Benchmark for C8H8Br4 (P21/c)

Volume. Calculations give 13.86 Å³/atom with HSE06+D3, 13.14 Å³/atom with PET-OMat-S+D3(BJ) (machine-learned potential), 12.91 Å³/atom with r2SCAN+rVV10, 12.97 Å³/atom with rVV10, 13.14 Å³/atom with HSE06+D3(BJ), 13.13 Å³/atom with r2SCAN+D3(BJ), 12.92 Å³/atom with r2SCAN+rVV10+SOC and 13.01 Å³/atom with PET-MAD-S 1.6+D3(BJ) (machine-learned potential). In the lab it is 13.40 Å³/atom (173 K, diffraction).